PBEsol gives Ca3CoC4 (C2/m) a mean density of states in a window of roughly ±0.2 eV centred on EF of 0.306 states/eV per atom, a Voigt–Reuss–Hill shear modulus of 33.88 GPa, a Young's modulus (Voigt–Reuss–Hill average) of 88.55 GPa, a Voigt-Reuss-Hill Poisson ratio ν_VRH of 0.307, a polycrystalline longitudinal elastic wave velocity vl of 6.189 km/s and a transverse elastic wave velocity in the polycrystal of 3.268 km/s.
r²SCAN+D3(BJ) gives pyrite-type SiN2 a theoretical Eg^dir of 6.368 eV.
PBEsol gives Ag2ZnTiS2Te2 (Fmm2) a lowest zone-centre optic mode frequency (negative when imaginary) of 22.17 cm^-1.
vdW-DF-cx predicts that strontium pyroniobate (Sr2Nb2O7) (C2/m) has a theoretical bandgap energy of 3.9 eV. Experiment gives Sr2Nb2O7 (phase not stated) a band gap of 3.9 eV (indirect, with tail to 3.4 eV, photoelectrolysis quantum efficiency).
r2SCAN gives ordered SrRu2SiAs0.5P0.5 (Amm2) (-2% axial strain in the [010] direction) (remark: without LO-TO splitting) a highest-frequency Γ mode without LO–TO splitting of 406 cm^-1.
SCAN predicts that L12 Fe3Pt (Pm-3m) has a mean density of states in a window of roughly ±0.2 eV centred on EF of 0.966 states/eV per atom, an average vF of 3.085 10⁵ m/s, a spin polarization near the Fermi level of -78.89 % and a largest on-site spin moment of 3.039 μ_B. Experiment gives it an ordered moment of 2.7 μB (Cu3Au type, for Fe, 4.2 K, atomically ordered).
mBEEF predicts that Pd2Ag2Al (I4/mmm) (+1.5% shear deformation between [100] and [001]) has a mean density of states in a window of roughly ±0.2 eV centred on EF of 0.250 states/eV per atom, an elastic strain energy of 0.513 meV/atom and a shear stress of 0.799 GPa.
LDA gives Ga2SbBi (I-42d) a cell volume per atom of 29 Å³/atom.
LDA gives Sr2Co2OSe2F2 (I4/mmm) (at 12 GPa) (remark: doubtful) a mean density of states in a window of roughly ±0.2 eV centred on EF of 0.667 states/eV per atom.
PBEsol predicts that Ag2HgSiSe3Te (Cm) (ε_biax = +1.5% in the (001) plane, all other strains zero) has a mean density of states in a window of roughly ±0.2 eV centred on EF of 0.074 states/eV per atom, an elastic strain energy of 3.721 meV/atom and an average in-plane stress (tensile positive) of 1.478 GPa.
SevenNet-0 (machine-learned potential) predicts that ordered Mg0.5Hg0.5S (P3m1) has a formation enthalpy of -0.8 eV atom⁻¹.
HSE06 gives Cd4Co (I4/m) a cell volume per atom of 19 Å³/atom.
PBEsol gives Ag2ScInBr6 (R3) a cell volume per atom of 28 Å³/atom.
QSGW predicts that CdZn2Se3 (P3m1) has a theoretical bandgap energy of 2.5 eV.
r2SCAN gives Ni2Al3 (P63/mmc) a cell volume per atom of 15 Å³/atom.
r2SCAN gives In2Al2As3Sb (R3m) (+2% uniaxial strain along [1-100]) a cell volume per atom of 27 Å³/atom.
LDA predicts that Ti3MoRu2 (P4/mmm) (in the unit cell of Zr3MoRu2) has a mean density of states in a window of roughly ±0.2 eV centred on EF of 0.842 states/eV per atom.
PBEsol predicts that BaSb2O6 (Pbam) has a formation enthalpy of -1.9 eV atom⁻¹.
r2SCAN predicts that fluorite-type barium fluoride ((110) biaxial strain, ε = +0.8%) has a cell volume per atom of 20 Å³/atom. As measured, unstrained BaF2 (Fm-3m) has a volume of 19.86 Å³/atom (diffraction).
HISS predicts that CaGeN (P4/nmm) has a mean density of states in a window of roughly ±0.2 eV centred on EF of 0.142 states/eV per atom.
TASK gives ordered Mg0.5Hg0.5O (Pmmn) (remark: doubtful: the gap is so narrow that the bands may be inverted) a me* of 0.20 m0.
LDA predicts that ordered Ba0.5Sr0.5CuSF (P4mm) (+3.6% shear deformation between [110] and [001]) has a theoretical Eg^dir of 1.466 eV.
PBEsol gives ordered Na0.25Li0.75Br (Pm-3m) a cell volume per atom of 22 Å³/atom.
r²SCAN+rVV10 gives Sn2Se3Te (P-6m2) a cell volume per atom of 26 Å³/atom.